1. MgZn₂O₃ [#164], (0001) plane strained biaxially by +3%: HSE06@PBE theoretical energy gap 3.52 eV; vs measured: MgZn2O3 (alloy, P63mc): band gap 3.99 eV (film, optical transmission)
2. BeSiAs₂ [#187]: DFT-LDA theoretical energy gap 0.00 eV